First-principles data

formula & space group & system & experiment & theory & result \\
\hline
fluorite cadmium difluoride & Fm$\bar{3}$m & -0.75% uniaxial strain along [111] & unstrained CdF2 (Fm-3m): smallest direct gap = 8.7 eV & GW (G0W0 from HSE06) & calculated lowest direct bandgap 7.208 eV \\
trigonal CaAl$_2$C$_2$ & P$\bar{3}$m1 & - & - & mBEEF & calculated band gap 1.21 eV \\
tetragonal RbMgInF$_4$ & I4mm & - & - & HSE12 & calculated lowest direct bandgap 4.433 eV \\
BaAu2SiTe3Se & P1 & +0.8% uniaxial strain along [100] & - & DFT-r2SCAN & strain energy per atom 0.147 meV atom⁻¹; uniaxial tensile stress (negative in compression) 0.181 GPa \\